First-principles data

| Compound | Symmetry | Case | Theory | Remark | Result | expt. |
|---|---|---|---|---|---|---|
| Al3Co4Si4 | I-43m | on the lattice of Mg3Co4Si4 | DFT-r2SCAN | - | calculated E_gap 0.00 eV | - |
| InAlPSb | R3m | -1.2% uniaxial strain along [1-100] | DFT-PBEsol | - | calculated E_gap 0.00 eV | - |
| SrCaAl4O8 | Pm | - | vdW-DF | - | excess enthalpy over a mechanical mixture of P21/m CaAl2O4 and P21/m SrAl2O4 7.421 meV per atom | - |
| BaSr2Zn | I4/mmm | - | DFT-PBEsol | - | bulk modulus K 16 GPa | - |
| B2 PdCu | Pm-3m | at 8 GPa | MS-B86bl | - | volume per atom 12.6 Å3/atom | PdCu (Pm-3m) at ambient pressure: volume 13.34 Å³/atom (diffraction) |
| SrSiAs2 | I-42d | - | DFT (LDA) | doubtful | mean electronic dielectric constant ε∞ 11.31; static refractive index n(0) averaged over directions 3.363 | - |
| ScInNb2S8 | P2 | - | optB88-vdW | - | volume per atom 21.5 Å3/atom | - |
| K2GaScO4 | P2/m | - | DFT-PBEsol | - | lowest optical phonon frequency at Γ (imaginary shown as negative) 116.5 1/cm; mean electronic dielectric constant ε∞ 3.921; static refractive index n(0) averaged over directions 1.980 | - |
| PtNb2S4Se2 | C2/m | - | PBEsol+DMFT | - | largest long-lived d-shell local moment in the paramagnetic state 0.016 Bohr magnetons; max. d-shell μ_inst 1.655 Bohr magnetons; quasiparticle mass renormalization 1.042 | - |
| Ni2GaAl | P4/mmm | - | DFT-PBEsol | without LO-TO splitting | highest phonon wavenumber at q = 0 (without LO–TO splitting) 333 1/cm | - |
| Heusler MgYZn2 | - | - | DFT-PBEsol | - | bulk resistivity at room temperature 11.7 μΩ·cm | - |
| Ga2Se2Te | I4_1md | - | DFT-PBEsol | - | volume per atom 28.2 Å3/atom | volume 28.26 Å³/atom (diffraction) |
| Rh2AlSi2 | P-3m1 | - | DFT-HSE06 | - | single-crystal elastic constant C33 381.9 GPa; single-crystal elastic constant C44 49.97 GPa; ν (Hill average) 0.333; polycrystalline P-wave velocity 6.435 km/s; shear sound speed (polycrystalline) 3.221 km/s; ΘD (elastic) 444.2 K | - |
| MgCdS2 | R-3m | - | DFT-PBEsol | - | theoretical density 3.491 g/cm³; average nearest-neighbour interatomic distance 2.381 angstrom; unit-cell edge length a 3.931 angstrom | - |
| CsRbSe2 | Pmc2_1 | on the lattice of CsRbTe2 | DFT-HSE06 | - | calculated lowest direct bandgap 2.293 eV | - |
| Li2BaSnTe2Se2 | Fmm2 | on the lattice of Li2SrSnTe2Se2 | DFT-PBEsol | doubtful | mean electronic dielectric constant ε∞ 7.723; static refractive index n(0) averaged over directions 2.779 | - |